With PBEsol, we obtain for the (11-20) facet of V4GaGeC2 (space group P-6m2) (5.9 Å thick layer) a surface energy per unit area of 2.87 J/m^2.

With r2SCAN+SOC, we obtain for the (110) surface of Ti5Mo (space group P-1) (7.9 Å film) a density of states N(E) averaged over approximately EF ± 0.2 eV of 1.479 states/eV per atom.

With r2SCAN, we obtain for the calcium copper oxide CaCu2O3 (space group Pmmn) a cell length a of 4.052 Å, a b-axis length of 10.24 Å and a unit-cell edge length c of 3.517 Å. In experiments on it, a = 9.949 Å (orthorhombic buckled two-leg ladder, 10 K, Pmmn setting, neutron powder diffraction, on the paper's own axes).

Calculations on the Hf-Ni-Zn compound HfNiZn11 (space group P-1) with HISS yield a density of states N(E) averaged over approximately EF ± 0.4 eV of 0.223 states/eV per atom.

With SevenNet-0 (machine-learned potential), we obtain for Ba3SrMg2Si4O14 (space group Cm) a formation enthalpy of -3.01 eV per atom.

With SevenNet-0 (machine-learned potential), we obtain for the (10-10) facet of tantalum chromium nitride TaCrN (space group P31m) (8.7 Å thick layer) a surface energy per unit area of 1.98 J/m^2.

With r2SCAN+SOC, we obtain for the Ba-Ca-Mg compound BaCaMg (space group I4mm) a density of states N(E) averaged over approximately EF ± 0.4 eV of 1.032 states/eV per atom.

With r2SCAN, we obtain for the point defect V_Ti[0] (next to 6 N) in Ti4NbCN4 (space group I4/mmm) (50-atom supercell) a density of states N(E) averaged over approximately EF ± 0.4 eV of 0.363 states/eV per atom.